Calculated properties

| formula | symmetry | system | method | calculated minimum direct energy gap [eV] | measured |
|---|---|---|---|---|---|
| RbO3Cl | R3m | - | DFT (PBEsol) | 5.130 | - |
| K4BeP2 | R-3m | - | PBEsol+D3 | 1.223 | - |
| w-BN | - | at 10 GPa | DFT (PBE) | 8.425 | BN (hexagonal (layered), P63/mmc): smallest direct gap 6.42 eV (film, 300 K, photocurrent excitation spectroscopy) |
| Zn2STe | P3m1 | - | PBE0@PBE | 1.837 | - |
| zinc-blende BP | F-43m | - | hybrid DFT (HSE06) | 4.379 | BP (F-43m): smallest direct gap 4.25 eV (film, photo- and electroreflectance) |
| cubic PbF2 | - | - | r2SCAN+rVV10 | 5.028 | band gap 5.0 eV (CaF2 type, approximate) |
| zinc-blende CdSe | F-43m | (111) plane strained biaxially by +2.4%, remaining dimensions unchanged | PBE0@PBE | 1.878 | unstrained CdSe (zincblende, F-43m): band gap 1.7 eV (300 K) |
| YAlN2 | P3m1 | -2% biaxial strain in the (0001) plane | HSE06@PBE | 3.927 | - |
| KLiTe | P4/nmm | - | hybrid DFT (HSE06) | 3.399 | - |
| chalcopyrite Ga0.5Al0.5N | - | - | HSE06@PBE | 4.237 | - |
| cristobalite-type BAsO4 | I-4 | at 3 GPa | PBE0@PBE | 7.971 | - |
| CdZnS2 | P-4m2 | at 2 GPa | PBEsol+D3(BJ)+SOC | 1.411 | - |
| ZnTe | F-43m | - | GW (G₀W₀@PBE) | 2.269 | band gap 2.26 eV (cubic, 300 K) |
| β-NaN3 | - | (0001) in-plane biaxial strain of +1.6% | DFT-LDA | 4.373 | - |
| 2H-YCuO2 | P6_3/mmc | - | GW (G₀W₀@PBE) | 3.745 | - |
| LuOF | R-3m | - | DFT (PBEsol) | 5.003 | - |